Ca2ScSi2 (P4/mbm) was studied in r²SCAN, where its ΔEf equals -0.5 eV/atom.
Within r²SCAN, ThOsP (P4/nmm, no. 129) is found to have a ΔEf of -0.8 eV/atom.
Within r2SCAN+rVV10, 2H-TaS2 (P6_3/mmc, no. 194) is found to have a ΔEf of -1.2 eV/atom. As measured, it has a formation enthalpy of -354 kJ/mol (powder, Kubaschewski's thermochemical tables).
Within r2SCAN+rVV10, TaPt (P4/mmm) is found to have a ΔEf of -0.7 eV/atom.
Rb2Sr(TeO3)2 (R-3) was studied in GGA-PBEsol, where its ΔEf equals -1.7 eV/atom.
CaNbO2N (Cc, no. 9) was studied in r2SCAN+rVV10, where its ΔEf equals -2.6 eV/atom.
Within HSE, Li2Te (F-43m, no. 216) is found to have a ΔEf of -1.0 eV/atom. In the lab, Li2Te (Fm-3m) shows a formation enthalpy of -355.64 kJ/mol (298.15 K).
Within r2SCAN+rVV10, LiSrGaN2 (P2/m, no. 10) is found to have a ΔEf of -0.8 eV/atom.
Within r²SCAN, Ga3Si5P2 (R3m) is found to have a ΔEf of -0.1 eV/atom.
Within r2SCAN+rVV10, Li3LaS2I2 (R-3m, no. 166) is found to have a ΔEf of -1.7 eV/atom.
Within r²SCAN, Y2PS (R-3m, no. 166) is found to have a ΔEf of -2.1 eV/atom.
NaBaAu2Sb2 (P-3m1, no. 164) was studied in r2SCAN+rVV10, where its ΔEf equals -0.7 eV/atom.
Within r²SCAN, CeP2O7 (R-3, no. 148) (non-spin-polarized) is found to have a ΔEf of -2.8 eV/atom.
Within r²SCAN, LiTiAl2 (I4/mmm, no. 139) is found to have a ΔEf of -0.1 eV/atom.
La2BI2 (P-3m1, no. 164) was studied in GGA-PBE, where its ΔEf equals -0.8 eV/atom.
Within r2SCAN+rVV10, KBaGe3Te (Cmcm, no. 63) is found to have a ΔEf of -0.7 eV/atom.
CaMg2F6 (P-31m, no. 162) was studied in r²SCAN, where its ΔEf equals -3.9 eV/atom.
Within r²SCAN, Sc3ZrN4 (Pm-3m) is found to have a ΔEf of -2.2 eV/atom.
Ga3Sb2As (Cmc2_1, no. 36) was studied in r2SCAN+rVV10, where its ΔEf equals -0.2 eV/atom.
Ag2ZnSnO4 (Pna2_1, no. 33) was studied in r2SCAN+rVV10, where its ΔEf equals -1.0 eV/atom.
Within r²SCAN, CaMgTa2O6 (R3, no. 146) is found to have a ΔEf of -2.9 eV/atom.
Within r2SCAN+rVV10, Ba(SeH)2 (P2_12_12_1, no. 19) is found to have a ΔEf of -1.0 eV/atom.
Within r2SCAN+U, Ca2NiFeO6 (R-3, no. 148) is found to have a ΔEf of -2.0 eV/atom.
NdPtSb (P6_3mc, no. 186) was studied in r2SCAN+rVV10, where its ΔEf equals -1.3 eV/atom.